DFT results

GGA-PBEsol gives Mn$_{2}$Co$_{3}$Sn (Cmmm, No. 65) a volume of 12.3 Å³ per atom.
BEEF-vdW gives AuAgSn$_{4}$ (I$\bar{4}$m2, No. 119) a volume of 26.1 Å³ per atom.
GGA-PBEsol gives Pd$_{4}$AuCuSn$_{2}$ (Pmmm, No. 47) (-4.5% (001) biaxial strain) a volume of 15.3 Å³ per atom.
SevenNet-0 (machine-learned potential) predicts that BaTl$_{2}$Se$_{2}$O$_{8}$ (R$\bar{3}$m, No. 166) has a volume of 18.5 Å³ per atom.
SevenNet-l3i5 (machine-learned potential) gives BaSrIr$_{2}$O$_{6}$ (P3m1, No. 156) a volume of 14.8 Å³ per atom.
GGA-PBEsol gives Mg4HgPbSe4Te2 (Cm) (-1.5% biaxial strain in the (010) plane) a volume of 29.9 Å³ per atom.
vdW-DF-C09 gives MgLaNi$_{2}$Ga$_{2}$ (P$\bar{3}$m1, No. 164) (+2.4% (0001) biaxial strain) a volume of 18.2 Å³ per atom.
GGA-PBEsol gives Mn$_{4}$NiIr$_{3}$ (I4/mmm, No. 139) a volume of 13.1 Å³ per atom.
GFN1-xTB (tight binding) predicts that Al$_{7}$PAs$_{6}$ (R3m, No. 160) has a volume of 21.6 Å³ per atom.
r²SCAN gives YTaBi$_{2}$O$_{8}$ (Cmm2, No. 35) a volume of 14.2 Å³ per atom.
HSE gives LiScTaCoCu$_{2}$Al$_{3}$ (Pm, No. 6) (-1.6% (001) biaxial strain) a volume of 14.9 Å³ per atom.
LDA gives Si7C5Ge2 (R3m) a volume of 12.8 Å³ per atom.
rVV10 gives TaSn$_{3}$SSe$_{7}$ (P3m1, No. 156) (+1% (0001) biaxial strain) a volume of 25.9 Å³ per atom.
GFN1-xTB (tight binding) gives Ga$_{4}$NP$_{2}$As (Cm, No. 8) (+1.5% uniaxial strain parallel to [001]) a volume of 20.4 Å³ per atom.
GGA-PBEsol gives TaTe$_{3}$Se (Ama2, No. 40) a volume of 27.0 Å³ per atom.
r²SCAN gives B$_{7}$P$_{4}$Sb$_{3}$ (R3m, No. 160) a volume of 14.4 Å³ per atom.
HSE predicts that Rb$_{2}$BaSn$_{2}$Se$_{4}$ (C2/m, No. 12) has a volume of 35.3 Å³ per atom.
r2SCAN+rVV10 predicts that C$_{2}$N$_{2}$O (Cmce, No. 64) has a volume of 16.7 Å³ per atom.
LDA gives O1-NiO2 (P-3m1) (+1.6% uniaxial strain along [1-100]) (remark: doubtful: it relaxed to a cell whose proportions differ from the given one's by over 8%) a volume of 9.3 Å³ per atom.
GGA-PBEsol predicts that MgAuSb (F$\bar{4}$3m, No. 216) (-2% (001) biaxial strain) has a volume of 22.0 Å³ per atom.
LDA predicts that Hf$_{4}$Si$_{2}$AsS (P$\bar{6}$m2, No. 187) has a volume of 18.1 Å³ per atom.
SevenNet-0 (machine-learned potential) gives TlCrF$_{6}$ (R$\bar{3}$, No. 148) (-0.75% (0001) biaxial strain) a volume of 15.7 Å³ per atom.
CHGNet 0.3.0 (machine-learned potential) gives delafossite InAgO$_{2}$ (R$\bar{3}$m, No. 166) a volume of 15.5 Å³ per atom. Measurements on it find a volume of 14.63 Å³/atom (diffraction).
EAM (force field) gives Au (Fm$\bar{3}$m, No. 225) (-1.5% (111) biaxial strain) a volume of 16.8 Å³ per atom. Experiment gives unstrained Au (Fm-3m) a volume of 16.88 Å³/atom (293 K, diffraction).